Q: What does HSE06 give for orthorhombic barium zincate (Cmcm)?
A: The unit cell dimension a is 3.474 Å, the unit-cell edge length b is 11.97 Å, the unit-cell edge length c is 5.966 Å, the ρ is 6.281 g/cm3 and the mean distance to the closest neighbouring atom is 2.175 Å.

Task: estimate the PBEsol result for rhombohedral AlBN$_{2}$ (R3m).
Answer: unit cell dimension a 2.847 Å, unit-cell edge length c 14.01 Å, ρ 3.333 g/cm3, mean distance to the closest neighbouring atom 1.642 Å, minimum first-shell distance around B 1.519 Å and maximum first-shell bond length around boron 1.519 Å

Q: What does r2SCAN give for InSnSb (P63mc) (+1.2% uniaxial strain along [0001])?
A: The unit cell dimension a is 4.295 Å, the unit-cell edge length c is 11.31 Å, the ρ is 6.531 g/cm3, the mean distance to the closest neighbouring atom is 3.042 Å, the minimum first-shell distance around In is 3.136 Å and the maximum first-shell bond length around indium is 3.220 Å.

In experiments on Sr2CuO3 (orthorhombic, linear Cu-O chains, Immm), a = 12.709, b = 3.914, c = 3.499 Å (powder X-ray diffraction, on the paper's own axes).
Task: estimate the r2SCAN result for orthorhombic distrontium cuprate (Immm) ((001) in-plane biaxial strain of -1.2%).
Answer: unit cell dimension a 3.468 Å, unit-cell edge length b 3.882 Å, unit-cell edge length c 12.69 Å, ρ 5.577 g/cm3, mean distance to the closest neighbouring atom 2.140 Å and minimum first-shell distance around O 1.941 Å

Task: estimate the r2SCAN result for tetragonal Ag$_{3}$LiPd$_{2}$Y$_{6}$ (I4mm).
Answer: unit cell dimension a 5.064 Å, unit-cell edge length c 21.65 Å, ρ 6.441 g/cm3 and mean distance to the closest neighbouring atom 3.051 Å

Task: estimate the HSE06 result for orthorhombic AlAs$_{2}$Ga$_{3}$Sb$_{2}$ (Pmm2).
Answer: unit cell dimension a 4.186 Å, unit-cell edge length b 4.187 Å, unit-cell edge length c 11.82 Å, ρ 5.044 g/cm3, mean distance to the closest neighbouring atom 2.533 Å and minimum first-shell distance around Al 2.498 Å

Task: estimate the r2SCAN result for Pd3Cu2Ge (Cmmm) (-1% uniaxial strain along [010]).
Answer: unit cell dimension a 4.038 Å, unit-cell edge length b 11.69 Å, unit-cell edge length c 3.473 Å, ρ 10.51 g/cm3, mean distance to the closest neighbouring atom 2.592 Å and minimum first-shell distance around Ge 2.574 Å

Task: estimate the r2SCAN result for tetragonal IrPt$_{2}$ (I4/mmm).
Answer: unit cell dimension a 2.766 Å, unit-cell edge length c 11.72 Å, ρ 21.58 g/cm3 and mean distance to the closest neighbouring atom 2.734 Å

Q: What does HSE06 give for NaAg2AuS2 (C2/m)?
A: The unit cell dimension a is 11.37 Å, the unit-cell edge length b is 5.495 Å, the unit-cell edge length c is 5.450 Å, the ρ is 4.902 g/cm3, the mean distance to the closest neighbouring atom is 2.506 Å and the average nearest-neighbor distance around Na (CN = 18) is 3.932 Å.

Task: estimate the PBEsol result for tetragonal Pd$_{5}$SbY (P4/mmm).
Answer: unit cell dimension a 4.111 Å, unit-cell edge length c 7.283 Å, ρ 10.02 g/cm3 and mean distance to the closest neighbouring atom 2.697 Å

Task: estimate the r2SCAN result for Ta2W2CN3 (P3m1).
Answer: unit cell dimension a 2.924 Å, unit-cell edge length c 11.42 Å, ρ 15.38 g/cm3 and mean distance to the closest neighbouring atom 2.188 Å

Measurements on CuGaO2 (R-3m) find a = 2.98, c = 17.1 Å (delafossite) and a density of 6.034 g/cm³ (X-ray).
Q: What does HSE06 give for delafossite CuGaO2 (R-3m)?
A: The unit cell dimension a is 2.980 Å, the unit-cell edge length c is 17.14 Å, the ρ is 6.247 g/cm3, the mean distance to the closest neighbouring atom is 1.888 Å, the minimum first-shell distance around Ga is 1.991 Å and the maximum first-shell bond length around gallium is 1.991 Å.

When CaAl2O4 (P21/m) is measured, a = 5.556, b = 3.763, c = 7.056 Å (on the paper's own axes). When unstrained CaAl2O4 (phase not stated) is measured, the density is 2.981 g/cm³ (298 K, monoclinic).
Task: estimate the HSE06 result for monoclinic monocalcium aluminate (P2$_{1}$/m) ((001) in-plane biaxial strain of -0.8%).
Answer: unit cell dimension a 5.504 Å, unit-cell edge length b 3.737 Å, unit-cell edge length c 7.069 Å, ρ 3.681 g/cm3, mean distance to the closest neighbouring atom 1.937 Å and minimum first-shell distance around O 1.867 Å

As measured, unstrained Na0.5K0.5NbO3 (alloy, Amm2) has a density of 4.46 g/cm³ (ceramic, hot pressed, 98.9% dense).
Q: What does r2SCAN give for monoclinic potassium sodium niobate (Pm) ((001) in-plane biaxial strain of -2.25%)?
A: The unit cell dimension a is 3.960 Å, the unit-cell edge length b is 3.852 Å, the unit-cell edge length c is 8.275 Å, the ρ is 4.525 g/cm3, the mean distance to the closest neighbouring atom is 2.021 Å and the lattice strain Δd/d$_{0}$ of the (001) planes is 3.787 %.

Q: What does r2SCAN give for CsRbNa2Se2 (P4mm)?
A: The unit cell dimension a is 4.929 Å, the unit-cell edge length c is 8.013 Å, the ρ is 3.602 g/cm3 and the mean distance to the closest neighbouring atom is 3.167 Å.

Q: What does r2SCAN give for tetragonal BiHfMg (P4/nmm)?
A: The unit cell dimension a is 4.354 Å, the unit-cell edge length c is 7.559 Å, the ρ is 9.541 g/cm3 and the mean distance to the closest neighbouring atom is 3.022 Å.

Task: estimate the r2SCAN result for orthorhombic Co$_{2}$Si$_{2}$TaTi (Amm2) ((010) in-plane biaxial strain of -2.4%).
Answer: unit cell dimension a 3.735 Å, unit-cell edge length b 3.332 Å, unit-cell edge length c 12.36 Å, ρ 8.698 g/cm3, mean distance to the closest neighbouring atom 2.457 Å and minimum first-shell distance around Co 2.412 Å

Measurements on unstrained AlAs (zincblende, F-43m) find a density of 3.74 g/cm³ (300 K).
Task: estimate the r2SCAN result for NiAs-type aluminum arsenide ((0001) in-plane biaxial strain of +2.4%).
Answer: unit cell dimension a 3.851 Å, unit-cell edge length c 5.833 Å, ρ 4.517 g/cm3, mean distance to the closest neighbouring atom 2.659 Å, minimum first-shell distance around Al 2.659 Å and maximum first-shell bond length around aluminum 2.659 Å

Task: estimate the HSE06 result for tetragonal Cd$_{2}$SeTe (I$\bar{4}$2d) (under an applied pressure of 2 GPa).
Answer: unit cell dimension a 6.268 Å, unit-cell edge length c 12.52 Å, ρ 5.826 g/cm3, mean distance to the closest neighbouring atom 2.676 Å, minimum first-shell distance around Te 2.794 Å and maximum first-shell bond length around tellurium 2.794 Å

Measurements on Ca3OSi (Imma) find a = 6.668, b = 9.43, c = 6.668 Å (single crystal, 295 K, single-crystal XRD, on the paper's own axes).
Task: estimate the HSE06 result for orthorhombic Ca$_{3}$OSi (Imma) ((001) in-plane biaxial strain of -1%).
Answer: unit cell dimension a 6.579 Å, unit-cell edge length b 9.306 Å, unit-cell edge length c 6.700 Å, ρ 2.661 g/cm3, mean distance to the closest neighbouring atom 2.495 Å and minimum first-shell distance around Ca 2.340 Å

Task: estimate the r2SCAN result for tetragonal FeTa$_{5}$ (P4/mmm).
Answer: unit cell dimension a 3.204 Å, unit-cell edge length c 9.857 Å, ρ 15.77 g/cm3, mean distance to the closest neighbouring atom 2.772 Å, minimum first-shell distance around Ta 2.712 Å and maximum first-shell bond length around tantalum 3.437 Å

Q: What does r2SCAN give for orthorhombic AuBr$_{2}$Cl$_{2}$K$_{2}$ (Cmmm) ((001) in-plane biaxial strain of -1%)?
A: The unit cell dimension a is 9.759 Å, the unit-cell edge length b is 10.67 Å, the unit-cell edge length c is 4.189 Å, the ρ is 3.850 g/cm3, the mean distance to the closest neighbouring atom is 2.699 Å and the minimum first-shell distance around K is 3.225 Å.

Q: What does r2SCAN give for tetragonal CGeSi$_{2}$ (P$\bar{4}$m2)?
A: The unit cell dimension a is 3.485 Å, the unit-cell edge length c is 9.932 Å, the ρ is 3.876 g/cm3, the mean distance to the closest neighbouring atom is 2.109 Å, the minimum first-shell distance around Ge is 2.289 Å and the maximum first-shell bond length around germanium is 2.303 Å.

Task: estimate the r2SCAN result for orthorhombic GaInN$_{4}$Sc$_{2}$ (Amm2) (uniaxial [100] strain of -2.4%).
Answer: unit cell dimension a 3.335 Å, unit-cell edge length b 6.847 Å, unit-cell edge length c 9.726 Å, ρ 4.942 g/cm3, mean distance to the closest neighbouring atom 2.034 Å and minimum first-shell distance around N 1.990 Å